Computed values

TaNbO$_5$ in C2/m, monoclinic, pressurized to 3 GPa / DFT-PBEsol / lattice constant a: 7.635 Å / lattice constant b: 7.683 Å / lattice constant c: 6.776 Å / density: 6.183 g/cm³ / mean distance to the nearest neighbour: 1.916 Å / shortest distance from O to its first shell of neighbours: 1.880 Å
Ni$_6$GeSi$_5$ in Pmm2, orthorhombic, biaxial ε$_∥$ = -1.2%, (001) plane / DFT-PBEsol / lattice constant a: 2.986 Å / lattice constant b: 3.226 Å / lattice constant c: 14.19 Å / density: 6.867 g/cm³ / mean distance to the nearest neighbour: 2.337 Å / shortest distance from Si to its first shell of neighbours: 2.323 Å
WMo3Te8 in Imm2, -0.5% uniaxial strain along [100] / rev-vdW-DF2 / lattice constant a: 3.517 Å / lattice constant b: 28.16 Å / lattice constant c: 6.129 Å / density: 8.164 g/cm³ / mean distance to the nearest neighbour: 2.730 Å / shortest distance from W to its first shell of neighbours: 2.734 Å
NbW2C3 in P-62m, at 10 GPa / DFT (r2SCAN) / lattice constant a: 5.078 Å / lattice constant c: 2.827 Å / density: 13.06 g/cm³ / mean distance to the nearest neighbour: 2.197 Å
MnFePtPd in Pmmm, orthorhombic, pressurized to 10 GPa / DFT-PBEsol / lattice constant a: 3.622 Å / lattice constant b: 3.767 Å / lattice constant c: 3.780 Å / density: 13.27 g/cm³ / mean distance to the nearest neighbour: 2.613 Å / shortest distance from Fe to its first shell of neighbours: 2.613 Å
Ni$_3$Fe in I4/mmm, tetragonal / DFT-PBE / lattice constant a: 3.541 Å / lattice constant c: 7.079 Å / density: 8.679 g/cm³ / mean distance to the nearest neighbour: 2.503 Å / shortest distance from Fe to its first shell of neighbours: 2.503 Å / longest distance from Fe to its first shell of neighbours: 2.504 Å
CdSiAs2 in R3m, +1.2% biaxial strain in the (0001) plane / DFT-PBEsol / lattice constant a: 4.146 Å / lattice constant c: 20.05 Å / density: 4.847 g/cm³ / mean distance to the nearest neighbour: 2.419 Å / shortest distance from As to its first shell of neighbours: 2.293 Å / longest distance from As to its first shell of neighbours: 2.656 Å; vs experiment: unstrained CdSiAs2 (chalcopyrite, I-42d): density = 5.12 g/cm³ (298 K, X-ray)
ordered ZnS$_{0.2}$Se$_{0.6}$Te$_{0.2}$ in Imm2, orthorhombic, biaxial ε$_∥$ = +3%, (001) plane / DFT-PBEsol / lattice constant a: 4.139 Å / lattice constant b: 4.140 Å / lattice constant c: 27.17 Å / density: 5.160 g/cm³ / mean distance to the nearest neighbour: 2.457 Å / shortest distance from Se to its first shell of neighbours: 2.464 Å
ZrTi$_2$PtSi$_4$ in Pm, monoclinic, biaxial ε$_∥$ = -1%, (001) plane / DFT-PBEsol / lattice constant a: 4.892 Å / lattice constant b: 3.671 Å / lattice constant c: 6.850 Å / density: 6.675 g/cm³ / mean distance to the nearest neighbour: 2.463 Å / shortest distance from Pt to its first shell of neighbours: 2.422 Å
CuO in P4$_2$/mmc, tetragonal, pressurized to 8 GPa / DFT-PBE / lattice constant a: 2.875 Å / lattice constant c: 5.148 Å / density: 6.210 g/cm³ / mean distance to the nearest neighbour: 1.929 Å / shortest distance from Cu to its first shell of neighbours: 1.929 Å / longest distance from Cu to its first shell of neighbours: 1.929 Å; vs experiment: CuO (C2/c) at ambient pressure: density = 6.4 g/cm³ (293 to 298 K)
α-Sr$_3$P$_2$O$_8$ / DFT (LDA) / lattice constant a: 5.307 Å / lattice constant c: 19.51 Å / density: 4.742 g/cm³ / mean distance to the nearest neighbour: 1.750 Å / shortest distance from Sr to its first shell of neighbours: 2.396 Å / longest distance from Sr to its first shell of neighbours: 2.707 Å; vs experiment: a = 5.378, c = 19.754 Å (diffraction), density = 4.53 g/cm³ (trigonal)
C in Fd$\bar{3}$m, cubic / DFT (r2SCAN) / lattice constant a: 3.563 Å / density: 3.527 g/cm³ / mean distance to the nearest neighbour: 1.543 Å; vs experiment: a = 3.567 Å (diamond), density = 3.51 g/cm³ (diamond, type IIa)
YAlO$_3$ in R$\bar{3}$, rhombohedral / DFT-PBEsol / lattice constant a: 5.213 Å / lattice constant c: 14.29 Å / density: 4.856 g/cm³ / mean distance to the nearest neighbour: 1.971 Å / shortest distance from Y to its first shell of neighbours: 2.165 Å / longest distance from Y to its first shell of neighbours: 2.370 Å; vs experiment: YAlO3 (orthorhombic perovskite, Pnma): density = 5.35 g/cm³
ordered Mg$_{0.5}$Zn$_{0.5}$O in Cm, monoclinic, pressurized to 4 GPa / DFT (r2SCAN) / lattice constant a: 11.59 Å / lattice constant b: 3.240 Å / lattice constant c: 5.569 Å / density: 4.393 g/cm³ / mean distance to the nearest neighbour: 1.947 Å / shortest distance from Mg to its first shell of neighbours: 1.940 Å
SrGeMoO$_6$ in P312, trigonal, biaxial ε$_∥$ = -2.25%, (11$\bar{2}$0) plane / DFT-PBE / lattice constant a: 5.091 Å / lattice constant c: 5.284 Å / density: 4.832 g/cm³ / mean distance to the nearest neighbour: 1.975 Å / shortest distance from Mo to its first shell of neighbours: 1.906 Å / longest distance from Mo to its first shell of neighbours: 1.951 Å
Ba$_3$Ti$_2$SnO$_9$ in Pmm2, orthorhombic, +1.6% [100] uniaxial strain / DFT-PBE / lattice constant a: 4.142 Å / lattice constant b: 12.11 Å / lattice constant c: 4.177 Å / density: 6.106 g/cm³ / mean distance to the nearest neighbour: 2.139 Å / shortest distance from Sn to its first shell of neighbours: 2.071 Å
Mg2SnSiN4 in I-4, -2% biaxial strain in the (001) plane / DFT-PBEsol / lattice constant a: 4.617 Å / lattice constant c: 9.036 Å / density: 4.336 g/cm³ / mean distance to the nearest neighbour: 1.877 Å / shortest distance from N to its first shell of neighbours: 1.762 Å / longest distance from N to its first shell of neighbours: 1.762 Å
Ba$_3$CoCrO$_6$ in R$\bar{3}$c, rhombohedral / PBE+U / lattice constant a: 10.12 Å / lattice constant c: 10.93 Å
AgCuGeSe$_3$ in Cm, monoclinic / DFT-PBE / lattice constant a: 13.49 Å / lattice constant b: 4.112 Å / lattice constant c: 5.858 Å / density: 5.451 g/cm³ / mean distance to the nearest neighbour: 2.450 Å / β of the conventional cell: 115.6 °
Ta$_3$VS$_{10}$ in P4mm, tetragonal, pressurized to 3 GPa / DFT-PBE / lattice constant a: 6.391 Å / lattice constant c: 10.75 Å / density: 3.460 g/cm³ / mean distance to the nearest neighbour: 2.252 Å / shortest distance from Ta to its first shell of neighbours: 2.207 Å / longest distance from Ta to its first shell of neighbours: 2.339 Å
In$_7$P$_6$As in Imm2, orthorhombic, -0.5% [001] uniaxial strain / DFT-PBE / lattice constant a: 4.243 Å / lattice constant b: 29.69 Å / lattice constant c: 5.952 Å / density: 4.716 g/cm³ / mean distance to the nearest neighbour: 2.583 Å / shortest distance from P to its first shell of neighbours: 2.574 Å
Tl$_2$Y$_2$S$_3$O in Pm, monoclinic, biaxial ε$_∥$ = -1%, (001) plane / DFT-PBEsol / lattice constant a: 6.563 Å / lattice constant b: 3.766 Å / lattice constant c: 7.877 Å / density: 6.217 g/cm³ / mean distance to the nearest neighbour: 2.586 Å / shortest distance from Y to its first shell of neighbours: 2.168 Å
HfZr2O6 in Immm / DFT-PBEsol / lattice constant a: 3.572 Å / lattice constant b: 5.052 Å / lattice constant c: 10.71 Å / density: 7.848 g/cm³ / mean distance to the nearest neighbour: 2.180 Å / shortest distance from Zr to its first shell of neighbours: 2.191 Å
PbTi$_2$SnS$_6$ in P4/mmm, tetragonal / DFT-PBE / lattice constant a: 4.759 Å / lattice constant c: 9.516 Å / density: 4.730 g/cm³ / mean distance to the nearest neighbour: 2.572 Å
MnPtTe$_2$ in Pmma, orthorhombic, +1% [100] uniaxial strain / DFT-PBEsol / lattice constant a: 5.571 Å / lattice constant b: 4.121 Å / lattice constant c: 7.221 Å / density: 10.12 g/cm³ / mean distance to the nearest neighbour: 2.747 Å / shortest distance from Mn to its first shell of neighbours: 2.730 Å
Hg$_6$Si$_2$O$_7$ in C2/m, monoclinic / PBE+D3(BJ) / lattice constant a: 11.93 Å / lattice constant b: 7.604 Å / lattice constant c: 6.122 Å / density: 8.806 g/cm³ / mean distance to the nearest neighbour: 1.858 Å / β of the conventional cell: 111.4 °; vs experiment: a = 11.755, b = 7.678, c = 5.991 Å (single crystal, single-crystal X-ray diffraction, on the paper's own axes), density = 9.11 g/cm³ (edgarbaileyite, calculated from cell data, X-ray cell)
CsCl-type LaZn in Pm-3m / DFT (r2SCAN) / lattice constant a: 3.752 Å / density: 6.421 g/cm³ / mean distance to the nearest neighbour: 3.250 Å; vs experiment: a = 3.75 Å (B2 (CsCl type))
GaB$_3$N$_2$P$_2$ in Pmm2, orthorhombic, pressurized to 2 GPa / rVV10 / lattice constant a: 3.069 Å / lattice constant b: 6.465 Å / lattice constant c: 5.360 Å / density: 2.999 g/cm³ / mean distance to the nearest neighbour: 1.615 Å / shortest distance from P to its first shell of neighbours: 1.798 Å
SiGe5N8 in I-4, +1% biaxial strain in the (001) plane / DFT-PBE / lattice constant a: 6.899 Å / lattice constant c: 6.696 Å / density: 5.245 g/cm³ / mean distance to the nearest neighbour: 1.823 Å / shortest distance from Ge to its first shell of neighbours: 1.851 Å / longest distance from Ge to its first shell of neighbours: 1.889 Å
GeBi$_2$Te$_4$, free-standing 2D crystal / DFT-PBEsol / lattice constant a: 4.285 Å / mean distance to the nearest neighbour: 3.002 Å / height between the outermost atoms: 10.93 Å
Ni2Cu13Sb12 in C2 / DFT-PBE / lattice constant a: 12.81 Å / lattice constant b: 7.404 Å / lattice constant c: 10.53 Å / β of the conventional cell: 90.40 °
LiV$_2$O$_4$ spinel / DFT-PBEsol / lattice constant a: 8.148 Å / density: 4.244 g/cm³ / mean distance to the nearest neighbour: 1.918 Å; vs experiment: a = 8.236 Å (spinel, 200 K)